Computed values

PET-OMAD-S (machine-learned potential) gives rhombohedral In2Al2PAs3 [R3m, rhombohedral] a formation energy per atom of -0.31 eV atom⁻¹. DFT (PBE) gives tetragonal Mn2CoNi [P4/mmm, tetragonal] (remark: doubtful) a lattice parameter c of 5.765 Å. r2SCAN meta-GGA gives cubic Mg2Sn (remark: without LO-TO splitting) a highest optical phonon frequency at Γ of 228 cm⁻¹. In the lab, Mg2Sn (Fm-3m) shows a highest zone-centre phonon of 221 cm⁻¹ (antifluorite, ceramic, 300 K, Raman spectroscopy). MS2 gives rhombohedral Al3GaO6 [R3, rhombohedral] (+2% biaxial strain in the (0001) plane) a calculated lowest direct band-gap energy E_dir of 4.709 eV. As measured, Al3GaO6 (alloy, R-3c) has a band gap of 7.88 eV (film, XPS energy-loss onset). PW91 predicts that trigonal Li2MnN2 [P-3m1, trigonal] has a highest spin moment of any atom of 2.790 μB. DFT (PBEsol) predicts that tetragonal TiVO4 [P-421m, tetragonal] (-3% biaxial strain in the (100) plane) has an average volume per atom of 9.8 Å³/atom. MACE-MPA-0 (machine-learned potential) predicts that tetragonal Pb2TiMnO6 [P4/mmm, tetragonal] has a C44 of 89.03 GPa. DFT (PBEsol) gives Ba2PbHfO6 [P4/mmm] (remark: doubtful: it includes the strain energy of another functional's geometry) a formation energy per atom of -2.57 eV atom⁻¹. r2SCAN meta-GGA predicts that monoclinic H2CdGeO4 [Pm, monoclinic] has a harmonic mean of the directional hole effective masses of 1.553 mₑ. PET-OMAD-S (machine-learned potential) gives PbSnCdSe3 [I4mm] an average volume per atom of 25.8 Å³/atom. DFT (PBEsol) predicts that tetragonal TeMoO6 [P4/mmm, tetragonal] (on the lattice of WMoO6) (remark: doubtful) has an electronic DOS in a window of about ±0.2 eV centered on the Fermi energy of 0.136 states/eV per atom. optB88-vdW predicts that orthorhombic TiWAs2 [Imm2, orthorhombic] (-1% biaxial strain in the (010) plane) has an average volume per atom of 16.7 Å³/atom. DFT-LDA predicts that trigonal Al2PSb [P3m1, trigonal] (-1.5% uniaxial strain along [11-20]) has a lowest zone-centre optic mode frequency (negative when imaginary) of 63.47 cm⁻¹. DFT-LDA predicts that triclinic SnGeS3Se [P1, triclinic] (+3% biaxial strain in the (001) plane) has a CBM effective mass of 0.27 mₑ. DFT (PBEsol) predicts that a two-dimensional (2D) nanosheet of NiClI (+1.2% biaxial strain in its plane) (remark: doubtful) has a magnetic moment of 0.66 μB/atom. DFT (PBEsol) predicts that In2GaAlO6 [P-6m2] (-2% biaxial strain in the (11-20) plane) has a ΔE vs. the undeformed cell of 8.246 meV/atom and an avg. in-plane stress (+ = tension) of -5.561 GPa. DFT (PBEsol) gives orthorhombic Hf6ZrTaN8 [Fmm2, orthorhombic] (+3% biaxial strain in the (100) plane, other dimensions held) a mean distance to the closest neighbouring atom of 2.261 Å, a minimum first-shell coordination distance d_min of N of 2.240 Å and a distance from N to its farthest first-shell neighbor of 2.345 Å. DFT (PBE) gives tetragonal KMgSb [P4/nmm, tetragonal] (-4.5% biaxial strain in the (110) plane, other dimensions held) a calculated lowest direct band-gap energy E_dir of 1.314 eV. DFT (PBEsol) gives orthorhombic Sc2GaN3 [Immm, orthorhombic] (+3.6% uniaxial strain along [100]) an a of 3.223 Å, a b-axis lattice constant of 4.407 Å, a lattice parameter c of 9.209 Å, a volumetric mass density of 5.120 g cm⁻³, a mean distance to the closest neighbouring atom of 2.204 Å and a minimum first-shell coordination distance d_min of Ga of 2.204 Å. PBE+D3(BJ) gives monoclinic AsPTe3 [C2/m, monoclinic] (remark: without LO-TO splitting) a highest optical phonon frequency at Γ of 276 cm⁻¹. GLLB-SC predicts that rhombohedral Sb2SSeTe [R3m, rhombohedral] (+1.5% biaxial strain in the (0001) plane, other dimensions held) (remark: doubtful) has a harmonic mean of the directional hole effective masses of 0.243 mₑ. HSEsol predicts that ilmenite CdTiO3 has a calculated VBM–CBM gap of 4.62 eV. Experiment gives CdTiO3 (R-3) a band gap of 3.98 eV (film, 125.07 nm, UV-Vis transmission). r2SCAN meta-GGA gives a two-dimensional (2D) nanosheet of CdCl2 an average in-plane Young's modulus Y2D of 28.03 N/m. DFT (PBE) gives Mn3AlC [Pm-3m] (at 2.5 GPa) an a of 3.788 Å, a volumetric mass density of 6.226 g cm⁻³, a mean distance to the closest neighbouring atom of 2.051 Å, a minimum first-shell coordination distance d_min of Al of 2.679 Å, a distance from Al to its farthest first-shell neighbor of 2.679 Å and a ΔV/V of -1.170 %. In the lab, Mn3AlC (Pm-3m) at ambient pressure shows a = 3.869 Å (powder, X-ray diffraction).